crystal & symmetry & case & theory & remark & magnetic moment [μ_B/atom] & experimental value \\
\hline
LaGdV$_{2}$O$_{6}$ & P4/mmm & - & PBE+U & not the ground state; doubtful & 1.0 & - \\
TlBiCr$_{2}$O$_{6}$ & Pmm2 & - & TPSS & - & 0.4 & - \\
Sr2CoMoO6 & Fm-3m, #225 & - & GGA-PBEsol & - & 0.3 & - \\
CoCuAl$_{2}$ & P4mm & - & DFT-LDA & - & 0.1 & - \\
FeCoPtNi$_{5}$ & P4/mmm & +2.4% uniaxial strain along [110], other dimensions held & GGA-PBE & - & 1.0 & - \\
CsCl-type CoFe & - & -3% biaxial strain in the (001) plane, other dimensions held & GGA-PBE & - & 2.2 & CoFe (Pm-3m): net moment = 2.42 μB/atom (at room temperature, by vibrating sample magnetometry, on an annealed powder) \\
CoZnOS & P3m1 & -2.4% biaxial strain in the (0001) plane & GGA-PBE & - & 0.7 & - \\
MnAu & C2/m & - & rSCAN & - & 0.0 & - \\